Calculated properties

According to DFT (PBE), a two-dimensional structure of ZnCl$_2$ (in the unit cell of NiCl$_2$) has an ionization potential (IP) of 7.68 eV.
According to SevenNet-0+D3(BJ) (machine-learned potential), WMoS$_2$Te$_2$ (P3m1, no. 156) (-0.75% isotropic strain within the (0001) plane) has a V/N of 20.0 Å³ per atom.
According to SCAN, TaVS$_5$ (Pm, no. 6) has a mean density of states in a window of roughly ±0.2 eV centred on E$_F$ of 0.163 states/eV per atom.
In experiments on Ta2O5 (phase not stated), the band gap is 3.9 eV. At the DFT (PBEsol) level, Ta2O5 (Cmmm) shows a theoretical E$_g$ of 2.12 eV.
According to LDA+U, BaCdVO$_4$ (I4mm, no. 107) has a mean density of states in a window of roughly ±0.2 eV centred on E$_F$ of 0.294 states/eV per atom, a spin polarization P close to the Fermi level of 99.86 % and a maximum site-projected spin moment of 1.036 Bohr magnetons.
Experimentally, CoFe (phase not stated) has a saturation moment per atom of 2.4 μB (293 K). At the r2SCAN meta-GGA level, CoFe (C2/m, no. 12) shows a net spin moment of 2.30 μB per atom.
At the DFT (PBE) level, RuNiAl$_2$ (Fm$\bar{3}$m, no. 225) shows a lattice parameter along the a axis of 5.898 Å, a density ρ of 6.921 g cm⁻³ and an average nearest-neighbour interatomic distance of 2.554 Å.
In the lab, PbZrO3 (Pbam) at ambient pressure shows a volume of 14.25 Å³/atom (300 K, diffraction). According to r2SCAN meta-GGA, PbZrO$_3$ (Pm$\bar{3}$m, no. 221) (under 5 GPa) has a V/N of 13.9 Å³ per atom.